Calculated properties

At the evGW0 from PBE level, Cs2O2 (Immm) shows a least direct gap by evGW0 of 4.12 eV.
According to evGW0 from PBE, As2Mg2Sr (#139) has a least direct gap by evGW0 of 2.11 eV.
According to evGW0 from r2SCAN, LiNaNb2O6 (#7) has a least direct gap by evGW0 of 5.21 eV.
According to evGW0 from r2SCAN, spinel mercury indium sulfide has a least direct gap by evGW0 of 1.85 eV. Experimentally, it has a smallest direct gap of 1.75 eV (optical reflection).